Calculated properties

| compound | symmetry | case | functional | remark | result | lab value |
|---|---|---|---|---|---|---|
| Ca2MgO2I2 | #12 | - | r²SCAN | - | density 4.004 g/cm3; average distance from each atom to its closest neighbor 2.355 Å; lattice constant b 3.994 Å; cell parameter along the c axis 8.132 Å; β angle of the conventional unit cell 121.9 degrees; avg. NN distance at the Mg site (2 neighbors) 1.916 Å | - |
| Sc2RuNi | Fm-3m | - | r²SCAN | - | a 6.349 Å; density 6.481 g/cm3; average distance from each atom to its closest neighbor 2.749 Å | - |
| Al2S3 | #109 | at the lattice parameters of Al2Se3 | TASK | - | electron band mass 0.46 m_0 | - |
| Zr2SiGeO8 | I-4m2 | - | GGA-PBEsol | doubtful: two programs disagree under PBEsol | electron band mass 1.49 m_0 | - |
| Mg2TiPb | #123 | - | SG4 | - | Debye characteristic temperature from elastic data 321.6 K | - |
| wurtzite-derived BeSiN2 | - | - | rSCAN | - | harmonic average of the effective mass of holes over crystal directions 0.824 m_0 | - |
| Hf3TiP4 | P-6m2 | - | PBEsol+DMFT | - | theoretical electronic band gap 0.00 eV | - |
| CdZn4SeTe4 | #44 | - | r²SCAN | - | a 4.328 Å; lattice constant b 21.54 Å; cell parameter along the c axis 6.127 Å; density 5.601 g/cm3; average distance from each atom to its closest neighbor 2.592 Å | - |
| NaCaAs | F-43m | - | GGA-PBEsol | - | photon energy at which the absorption coefficient reaches 10 μm⁻¹ 2.050 eV; reflectance R at λ = 589 nm 31.69 %; n(589 nm) 3.481; extinction coefficient k at 589 nm 0.550; n(193 nm) 0.811; extinction coefficient k at 193 nm 1.313 | - |
| Cd2SeTe | #156 | (11-20) in-plane biaxial strain of +3% | HSE | - | theoretical electronic band gap 0.73 eV | - |
| SrMnP | #129 | - | DFT-LDA | - | density of states N(E) averaged over approximately E_F ± 0.2 eV 0.788 states/eV per atom; spin polarisation near the Fermi level -43.73 %; largest local spin magnetic moment μ_spin 1.293 μB; magnetocrystalline anisotropy energy (positive for an easy axis) 0.092 meV/atom; MCA energy density (+ easy axis, − easy plane) 0.712 MJ/m³; orbital moment m_orb of the most strongly magnetic element 0.026 μB | - |
| CsBi4Te6 | #12 | (100) in-plane biaxial strain of +2% | r²SCAN | - | V/N 39.4 Å^3/atom | unstrained CsBi4Te6 (C2/m): volume = 36.49 Å³/atom (293 K, diffraction) |